Computed values

formula  space group  case  theory  remark  result  experimental value
NaAgF2  C2/m, #12  -  SCAN0  -  theoretical energy gap 4.60 eV  -
C2HgN2  I-42d, #122  -  HSEsol  -  theoretical energy gap 5.93 eV  -
BeAuVO4  I-4, #82  -  PBEsol  -  softest optical mode frequency at q = 0 (negative if unstable) -80.62 cm⁻¹  -
GeIBr2  C2/m, #12  -  HSE06+D3  -  softest optical mode frequency at q = 0 (negative if unstable) 13.25 cm⁻¹  -
VHfCN  I-4m2  -  HISS  -  atomic volume 10.6 Å3/atom  -
MgZn3Te4  P-43m  -  PBEsol  -  softest optical mode frequency at q = 0 (negative if unstable) 44.01 cm⁻¹; mean high-frequency relative permittivity 8.125; directionally averaged long-wavelength refractive index 2.850; linear birefringence (e-ray index minus o-ray index) 0.000  -
In2BAlSb4  Pm  -  r2SCAN  -  calculated density 5.359 g/cm³; nearest-neighbor distance averaged over all atoms 2.531 angstrom; a-axis lattice constant 7.538 angstrom; lattice parameter b 4.329 angstrom; c-axis length 7.604 angstrom; conventional unit cell angle β 109.6 deg  -
WO2  Fm-3m, #225  -  optB88-vdW  -  atomic volume 10.0 Å3/atom  WO2 (P21/c): volume = 11.09 Å³/atom (diffraction)
hcp Al  P6_3/mmc, #194  +0.8% uniaxial strain along [0001]  PBEsol  -  atomic volume 16.4 Å3/atom  unstrained Al (Fm-3m): volume = 16.41 Å³/atom (diffraction)
ordered In1.5Al0.5Se3  R3, #146  -  r2SCAN  -  heat of formation -0.71 eV per atom  -
RbKAuBi  Ama2  -  r²SCAN+D3(BJ)-ATM  -  theoretical energy gap 1.35 eV  -
PNO  I212121  -  WC  -  theoretical minimum direct band gap 5.638 eV  -
MnFePt2  I-4m2  -  TM  -  net magnetic moment μ 0.14 μB per atom  -
MoRe8  I4/mmm, #139  -  r2SCAN  without LO-TO splitting  highest Γ-point phonon frequency 212 cm⁻¹  -
CdSc2ZrO  P4/mmm, #123  -  r2SCAN  -  N(E) within ~0.2 eV of E_F 0.532 states/eV per atom; Drude plasma energy ħω_p averaged over directions 3.531 eV; basal-plane Drude plasma energy ħω_p 3.260 eV; unscreened plasma frequency along c 4.019 eV; direction-averaged ρλ 16.22 10⁻¹⁶ Ω m²; ρλ figure of merit for basal-plane transport 18.15 10⁻¹⁶ Ω m²  -
rock-salt MgSe  Fm-3m, #225  -2.25% uniaxial strain along [111], other dimensions held  SCAN+rVV10  -  strain energy 4.509 meV atom⁻¹; uniaxial stress (tension positive) -3.111 GPa  -
hexagonal close-packed Pd  -  -  LDA  -  N(E) within ~0.4 eV of E_F 1.860 states/eV per atom; Drude plasma energy ħω_p averaged over directions 6.767 eV; unscreened plasma frequency along c 6.873 eV; direction-averaged ρλ 3.896 10⁻¹⁶ Ω m²; ρλ figure of merit for basal-plane transport 3.721 10⁻¹⁶ Ω m²; ρλ figure of merit for c-axis transport 4.302 10⁻¹⁶ Ω m²  Pd (Fm-3m): plasma energy = 6.5 eV (crystalline, Drude fit), plasma energy = 6.5 eV (crystalline, Drude range up to 0.16 eV, damping 0.16 eV, optical)
Cd4ZnHgSe6  P1  -  PBEsol  -  compression modulus 54 GPa  -
VSe  P63/mmc  -2% uniaxial strain along [0001]  WC  not the ground state  N(E) within ~0.2 eV of E_F 0.920 states/eV per atom; average Fermi velocity 2.419 10⁵ m/s; spin polarization P close to the Fermi level 57.28 %; maximum local spin moment 2.189 μB  -
RuNi3Al4  P4/mmm, #123  -  HISS  -  theoretical energy gap 0.00 eV  -
Cd3Hg2Se5  I-4m2  -2% uniaxial strain along [100]  HSE06  -  atomic volume 29.0 Å3/atom  -
In5Ga2As3Sb4  R3m, #160  -  PET-MAD-S 1.6 (machine-learned potential)  -  softest optical mode frequency at q = 0 (negative if unstable) 22.94 cm⁻¹; average κ_L at 300 K 8.108 W m⁻¹ K⁻¹; 300 K lattice thermal conductivity (LTC) transverse to the c axis 8.849 W m⁻¹ K⁻¹; κ_L,c(300 K) 6.627 W m⁻¹ K⁻¹; mean phonon thermal conductivity κ_ph at 300 K, excluding phonon-isotope scattering 8.144 W m⁻¹ K⁻¹  -
ZrHfNbN3  P3m1, #156  -  PBEsol  without LO-TO splitting  highest Γ-point phonon frequency 546 cm⁻¹  -
Zr3CuAl3Si2  P-62m  -  PBEsol  doubtful: the average over energy may be far from the value at the Fermi level itself, and can even change the other way  N(E) within ~0.2 eV of E_F 0.386 states/eV per atom  -
KTaN2  I-42d, #122  -  evGW0@r²SCAN  -  theoretical minimum direct band gap 3.761 eV  KTaN2 (Pbca): band gap = 2.5 eV (powder, diffuse reflectance)
TaNbVN3  P-6, #174  -  r2SCAN  -  phonon contribution to the basal-plane electrical resistivity at 300 K 20.01 micro-ohm cm; ρ_ph(300 K) along c 27.88 micro-ohm cm; electron-phonon interaction constant lambda 0.170; electron mean free path (EMFP) at 300 K 15.68 nm  -
TeSe3O  P1  -  HSE06  without LO-TO splitting  highest Γ-point phonon frequency 749 cm⁻¹  -
Ca3YLu2Rh6  Cmmm, #65  -  r²SCAN+D3(BJ)-ATM  -  N(E) within ~0.4 eV of E_F 0.357 states/eV per atom; energy relative to the composition-weighted average of CaYRh2 and CaLuRh2 in their P4/mmm forms 1.687 meV atom⁻¹  -
SrB2C2  I4/mcm, #140  -  PBEsol+D3  -  heat of formation -0.32 eV per atom  -
ordered In0.5Al0.5P0.25As0.75  P-4m2, #115  -  LDA  -  atomic volume 24.0 Å3/atom  -
Cu5Sn2  P4/mmm, #123  -  PBEsol  -  softest optical mode frequency at q = 0 (negative if unstable) 79.27 cm⁻¹  -
B4N2PAs  R3m, #160  -1% uniaxial strain along [0001]  GFN1-xTB (tight binding)  -  theoretical minimum direct band gap 0.409 eV  -